First-principles data

At the MACE-MPA-0 (machine-learned potential) level, antiperovskite ZnCo₃C shows a bulk modulus of 202 GPa.
According to PBE, zinc-blende tin carbide has a bulk modulus of 124 GPa.
According to PBE, silver [Fm3̄m] has a bulk modulus of 93 GPa. Measurements on Ag (Fm-3m) find a bulk modulus of 100.7 GPa (fcc).
According to PBEsol, Li₄NiHg₂Sn [R3m] has a bulk modulus of 66 GPa.
At the PBE level, delta-hafnium nitride shows a bulk modulus of 270 GPa. In experiments on HfN (Fm-3m), the bulk modulus is 260 GPa.
At the GFN1-xTB (tight binding) level, In₃P₂As [Imm2] shows a bulk modulus of 62 GPa.
At the PET-OMAD-S (machine-learned potential) level, VWCN [R3m] shows a bulk modulus of 310 GPa.
At the PBE level, Ga₄SbAs₃ [P4̄3m] shows a bulk modulus of 57 GPa.
At the MACE-MPA-0 (machine-learned potential) level, Zr₂InSi [P6₃/mmc] shows a bulk modulus of 96 GPa.
According to PBEsol, NiCuAl₂ [P4/mmm] has a bulk modulus of 153 GPa.
At the PBE+D3(BJ) level, antimony telluride [R3̄m] (at 4.5 GPa) shows a bulk modulus of 66 GPa. When Sb2Te3 (alpha, rhombohedral, R-3m) at ambient pressure is measured, the bulk modulus is 36.1 GPa (powder, equation of state from earlier experiments).
According to MACE-MPA-0 (machine-learned potential), Sn₃Si₂Ge₅ [R3m] has a bulk modulus of 63 GPa.
According to r2SCAN, B2 nickel beryllide (remark: doubtful) has a bulk modulus of 197 GPa.
According to r2SCAN, cubic calcium titanate [Pm3̄m] has a bulk modulus of 192 GPa. Experimentally, CaTiO3 (perovskite, Pnma) has a bulk modulus of 177 GPa (isotropic aggregate).
According to PET-OMAD-S (machine-learned potential), In3Ga4Sb7 [R3m] has a bulk modulus of 44 GPa.
According to PET-MAD-S 1.6 (machine-learned potential), gold [Fm3̄m] has a bulk modulus of 118 GPa. Measurements on it find a bulk modulus of 180 GPa (fcc).
According to MACE-MPA-0 (machine-learned potential), GeSi₁₁ [P3m1] has a bulk modulus of 85 GPa.
According to PET-OMat-S (machine-learned potential), Hf₂W₂CN₃ [P6̄m2] has a bulk modulus of 288 GPa.
According to vdW-DF-cx, Ga4SbN3 [P-43m] has a bulk modulus of 107 GPa.
At the MACE-MPA-0 (machine-learned potential) level, Mg4CdHgAs4 [Pm] shows a bulk modulus of 49 GPa.
At the rVV10 level, TiSnS₃Se [P3m1] shows a bulk modulus of 37 GPa.
According to PBE, cubic PbHfO3 [Pm-3m] has a bulk modulus of 166 GPa. In experiments on PbHfO3 (orthorhombic perovskite, Pbam), the bulk modulus is 142 GPa.
At the MACE-MPA-0 (machine-learned potential) level, TaOS [Cmmm] shows a bulk modulus of 165 GPa.
According to SevenNet-l3i5 (machine-learned potential), ZnSn₂PbO₄ [I4mm] has a bulk modulus of 36 GPa.
At the PET-OMAD-S (machine-learned potential) level, rock-salt cadmium sulfide [Fm3̄m] shows a bulk modulus of 77 GPa. As measured, CdS (wurtzite, P63mc) has a bulk modulus of 62.7 GPa.
According to PET-OMat-S (machine-learned potential), AuAgSn₂ [P6̄m2] has a bulk modulus of 62 GPa.
At the PET-OMAD-S (machine-learned potential) level, ZrSn3S6Te2 [Cm] shows a bulk modulus of 34 GPa.
According to PBE, magnesium silicide [Fm3̄m] has a bulk modulus of 55 GPa. In the lab, it shows a bulk modulus of 55 GPa (Voigt average from measured stiffnesses).
At the PET-OMat-S (machine-learned potential) level, MnHgSSe [R3m] (remark: not the ground state) shows a bulk modulus of 48 GPa.
According to GFN1-xTB (tight binding), GeSi9 [R3m] has a bulk modulus of 83 GPa.
According to EAM (force field), Co2Ag [P-3m1] has a bulk modulus of 154 GPa.
According to PBE, In₂AlN₃ [I4̄m2] has a bulk modulus of 143 GPa.